First-principles data

formula, space group, system, theory, remark, theoretical band gap [eV], expt.
Tl2Al2SSe3, P3m1, under uniaxial strain of -1.6% in the [1-100] direction, r2SCAN+rVV10, -, 1.04, -
ScGaS3, P3m1, -, HSEsol, -, 2.27, -
Re2Se4Cl5, P1, -, HSE06@PBE, -, 1.50, -
Zn5Se4Te, I-4m2, -, DFT-PBE, -, 0.91, -
SnO2 (stannic oxide), P42/nmc, fixed ZrO2 cell, GW (G0W0 from LDA), -, 2.07, "unstrained SnO2 (tetragonal, P42/mnm): band gap = 3.54 eV (300 K)"
hexagonal GeSb4Te7, P-3m1, -, HSE06@PBE, "doubtful: the step to a band edge, which was taken from another method's bands, may not hold here", 0.25, "GeSb4Te7 (amorphous): optical gap = 0.5 eV (film, optical transmission)"
epsilon-iron monosilicide, P213, P = 4 GPa, GW (G0W0 from PBE), "doubtful: the step to a band edge, which was taken from another method's bands, may not hold here", 0.19, "FeSi (cubic, P213) at ambient pressure: band gap = 0.06 eV (approximate, below 100 K; gap closes at higher temperature)"
Sr2MgReO6, Fm-3m, -, SCAN, -, 0.00, -
cubic perovskite potassium calcium trifluoride, -, -, HSE06@PBE, -, 8.25, KCaF3 (Pnma): band gap = 10.86 eV
2H-molybdenum(IV) telluride, -, -1% (0001) biaxial strain, HSE06@PBE, -, 1.15, "unstrained MoTe2 (P63/mmc): band gap = 1.0 eV (indirect, bulk)"
Pb3HgS4, P3m1, -, HSE06@PBE, -, 1.43, -
Tl2PbSnBr6, P4/m, P = 4 GPa, HSEsol, -, 0.80, -
PbGeO2, P4/nmm, -, HSE06@PBE, -, 2.00, -
Ge2AlTaO6, P4/mmm, -, PBE0, -, 2.98, -
theta-aluminium oxide, C2/m, +2% (001) biaxial strain, WC, -, 4.32, "unstrained Al2O3 (θ, C2/m): band gap = 7.4 eV"
Pb3STe2, I4/mmm, under uniaxial strain of -2.4% in the [001] direction, DFT-PBEsol, -, 0.17, -
CdZnSeTe, P3m1, -, HSEsol, -, 1.38, -
CdZn2S3, P3m1, -, GW (G0W0 from PBE), -, 2.52, -
monoclinic WO3, P21/c, "+2% biaxial strain in the (001) plane, other dimensions held", HSE06@PBE, -, 2.87, unstrained WO3 (P21/c): band gap = 2.7 eV (indirect)
ScNbO4 (scandium orthoniobate), P-4m2, -, DFT-HSE06, -, 3.24, "ScNbO4 (monoclinic wolframite-type, P2/c): band gap = 4.8 eV (powder, UV-vis diffuse reflectance)"
MoSe2 (molybdenum(IV) selenide), -, "2D slab, -0.5% uniaxial strain along the shortest lattice vector", HSE03, -, 1.77, -
Li4CoZnIn2, R3m, -0.8% (10-10) biaxial strain, WC, -, 0.00, -
Nb4VSi, P4/mcc, -, DFT-PBE, -, 0.00, -
Ga5AlP6, Pm, "+3% biaxial strain parallel to (001), zero out-of-plane strain", HSE06@PBE, -, 1.96, -